When unstrained SiS2 (I-42d) is measured, the volume is 21.34 Å³/atom (diffraction).
Task: estimate the r2SCAN result for tetragonal silicon disulfide (-4.5% uniaxial strain along [100]).
Answer: volume 22 Å³ per atom

Q: What does LAK give for Ta2Ti2CN3 in Cm?
A: The calculated band gap is 0.0 eV.